Computed values

| Crystal | Space group | System | measured | Functional | Remark | Result |
|---|---|---|---|---|---|---|
| SrCaNi4F12 | C2/m | +2% biaxial strain in the (001) plane, other dimensions held | - | HSE06 | - | maximum local spin moment 1.796 μB; strain energy 4.813 meV/atom; avg. in-plane stress (+ = tension) 3.205 GPa |
| Pb₂FeTaO₆ | Pmm2 | uniaxial strain ε = -1% along [001] | unstrained Pb2FeTaO6 (alloy, R3m): ordered moment 3.08 μB (for Fe, 10 K, neutron powder diffraction) | r²SCAN+SOC | not the ground state | maximum local spin moment 4.123 μB; largest orbital moment magnitude on any atom 0.015 μB |
| In₂Ga₂ZnCuO₈ | Pm | uniaxial strain ε = -1% along [010] | - | HSE06 | - | maximum local spin moment 0.776 μB |
| NpCl3 | P63/m | - | - | PBEsol+SOC | - | maximum local spin moment 3.615 μB; largest orbital moment magnitude on any atom 4.606 μB |
| inverse spinel Fe₃O₄ | - | uniaxial strain ε = +2% along [110] | unstrained Fe3O4 (Fd-3m): ordered moment 3.82 μB (single crystal, for Fe, 298 K, A (tetrahedral) site, 1.2% Ti, room temperature uncertain) | HSE06 | - | maximum local spin moment 4.036 μB |
| BaMoSe₃ | P6₃/mmc | - | - | HSE12s | - | maximum local spin moment 1.617 μB |
| MgVO₃ | Cmcm | (010) in-plane biaxial strain of -2% | - | OFR2 | - | maximum local spin moment 0.987 μB; median of the optical transition energies 6.920 eV |
| La₆IrO₁₂ | R3̄ | (0001) in-plane biaxial strain of +2% | - | mBEEF | - | maximum local spin moment 1.586 μB |